TbAl2Ge2 (P-3m1) by DFT-r2SCAN => intrinsic resistivity at 300 K 18.0 uOhm cm
aurostibite (gold diantimonide) by PBEsol with spin–orbit coupling => intrinsic resistivity at 300 K 24.0 uOhm cm
Pd₅ScAs (P4/mmm, No. 123) by DFT-r2SCAN => intrinsic resistivity at 300 K 17.0 uOhm cm
Y₂B₃C₂ (Cmmm, No. 65) by DFT-r2SCAN => intrinsic resistivity at 300 K 22.0 uOhm cm
CaCu5-type Cu₅Eu by DFT-PBEsol => intrinsic resistivity at 300 K 11.0 uOhm cm; vs measured: resistivity 10 μΩ cm (single crystal, along c, 295 K, current along [0001])
Ni₄ZrMg (F4̄3m, No. 216) by DFT-r2SCAN => intrinsic resistivity at 300 K 24.0 uOhm cm
Sc2RhCuGa4 (Amm2) by DFT-r2SCAN => intrinsic resistivity at 300 K 29.0 uOhm cm
YNiGe (Pnma) by DFT-r2SCAN => intrinsic resistivity at 300 K 39.0 uOhm cm